[PET-OMAD-S (machine-learned potential)] Al2BAs3 (I-4m2, no. 119): single-crystal elastic constant C44 = 57.68 GPa, VRH Poisson's ratio = 0.258, Vickers hardness HV from an empirical formula = 7.138 GPa, longitudinal sound velocity vl (polycrystalline) = 5.958 km/s, S-wave velocity of the polycrystalline material = 3.402 km/s, Debye temperature derived from elastic moduli = 417.3 K
[r²SCAN+rVV10] TiMoNi (I4mm, no. 107): E_f = -0.1 eV/atom
[HSE06] orthorhombic PtSi, -1% uniaxial strain along [001]: N(E) within ~0.2 eV of EF = 0.177 states/eV per atom, energy relative to the unstrained structure = 0.768 meV/atom, tension-positive uniaxial stress = -1.841 GPa
[r²SCAN] KTlIn2Cl4 (P2/m, no. 10) (remark: doubtful): harmonic mean of the directional hole effective masses = 0.420 mₑ
[PBEsol] MoP (P-6m2, no. 187), +2% biaxial strain in the (11-20) plane (remark: without LO-TO splitting): top zone-centre optical mode = 395 cm^-1 [measured: unstrained MoP (P-6m2): highest zone-centre phonon = 409 cm⁻¹ (single crystal, Raman at room temperature)]
[r²SCAN] HfAgZn (P-6m2, no. 187): N(E) within ~0.2 eV of EF = 0.534 states/eV per atom, average band velocity magnitude at EF = 5.093 10⁵ m/s, ħω_p (directional average) = 5.135 eV, intraband plasma energy for polarisation parallel to the basal plane = 3.580 eV, Drude ħω_p (c-axis component) = 7.313 eV, directionally averaged resistivity–mean free path product = 11.26 10⁻¹⁶ Ω m²
[PET-OMAD-S+D3(BJ) (machine-learned potential)] HgZn4SSe4 (I-4m2, no. 119): G_Hill = 24.55 GPa, VRH-averaged elastic modulus E = 65.70 GPa, single-crystal elastic constant C11 = 106.5 GPa, single-crystal elastic constant C12 = 36.75 GPa, single-crystal elastic constant C13 = 58.10 GPa, single-crystal elastic constant C33 = 88.77 GPa
[r²SCAN+D4] TeS2 (C2, no. 5), +2.4% biaxial strain in the (100) plane: energy relative to the unstrained structure = 4.772 meV/atom, average in-plane stress (tensile positive) = 1.183 GPa
[SevenNet-l3i5 (machine-learned potential)] YAl2InO6 (R-3, no. 148): single-crystal elastic constant C44 = 41.45 GPa, VRH Poisson's ratio = 0.288, longitudinal sound velocity vl (polycrystalline) = 6.760 km/s, S-wave velocity of the polycrystalline material = 3.689 km/s, Debye temperature derived from elastic moduli = 527.1 K
[PBEsol] BeCdGe2As4 (I-4, no. 82): E_f = -0.1 eV/atom
[r²SCAN+D3(BJ)] LiSbS2 (Pnma, no. 62) (remark: without LO-TO splitting): top zone-centre optical mode = 451 cm^-1
[r²SCAN] Hf2Si (I4/mcm, no. 140): a = 6.559 angstrom, cell parameter along the c axis = 5.169 angstrom, density = 11.50 g/cm^3, average nearest-neighbor distance = 2.723 angstrom, minimum first-shell distance around Si = 2.584 angstrom, largest Si–ligand distance in the first coordination shell = 2.793 angstrom [measured: a = 6.48, c = 5.21 Å (tetragonal), density = 11.685 g/cm³ (X-ray)]
[PBEsol] MoNiSi2 (P4/nmm, no. 129): N(E) within ~0.2 eV of EF = 0.235 states/eV per atom, G_Hill = 117.4 GPa, VRH-averaged elastic modulus E = 296.8 GPa, single-crystal elastic constant C11 = 333.0 GPa, single-crystal elastic constant C12 = 176.3 GPa, single-crystal elastic constant C13 = 137.3 GPa
[HSE06] CaMnF6 (R-3m, no. 166): lowest Γ-point phonon frequency excluding acoustic modes (imaginary reported as negative) = -57.15 cm^-1
[HSE06] Pd7Ga (Fm-3m, no. 225) (remark: without LO-TO splitting): top zone-centre optical mode = 241 cm^-1
[PBEsol] CdMoN2 (P6_3mc, no. 186), on the lattice of ZnMoN2: average nearest-neighbor distance = 1.985 angstrom, ⟨d⟩ from the Cd site to its 4 NNs = 2.138 angstrom
[PBEsol] TaRu5Si4 (P4/mmm, no. 123), +0.75% biaxial strain in the (110) plane: N(E) within ~0.2 eV of EF = 0.374 states/eV per atom, average in-plane stress (tensile positive) = 2.941 GPa
[HSE06+D3] Se3S (P1, no. 1): calculated Eg = 2.3 eV
[PET-OMat-S (machine-learned potential)] Pb4SSe2Te (P4/mmm, no. 123): G_Hill = 20.16 GPa, VRH-averaged elastic modulus E = 52.18 GPa, single-crystal elastic constant C11 = 70.88 GPa, single-crystal elastic constant C12 = 44.94 GPa, single-crystal elastic constant C13 = 11.33 GPa, single-crystal elastic constant C33 = 104.1 GPa
[r²SCAN] TiAl3-type TaPd3, +2.4% uniaxial strain along [100]: cell parameter along the c axis = 7.969 angstrom, density = 13.60 g/cm^3, average nearest-neighbor distance = 2.761 angstrom, minimum first-shell distance around Ta = 2.758 angstrom, largest Ta–ligand distance in the first coordination shell = 2.829 angstrom, average lateral strain = -0.883 % [measured: unstrained TaPd3 (I4/mmm): a = 3.88, c = 7.978 Å (diffraction)]
[SCAN] ZrNiCuAl (F-43m, no. 216): V/N = 14 Å³ per atom
[DD-RSH-CAM] SnS2 (P4_2/nmc, no. 137): calculated Eg = 2.4 eV [measured: SnS2 (P-3m1): band gap = 2.2 eV (298 K, direct)]
[HSE06] Sr2Ag (I4/mmm, no. 139), on the lattice of Ba2Ag: calculated Eg = 0.0 eV
[TM] MgZrIrIn (F-43m), -3% uniaxial strain along [110]: energy relative to the unstrained structure = 7.324 meV/atom, tension-positive uniaxial stress = -4.238 GPa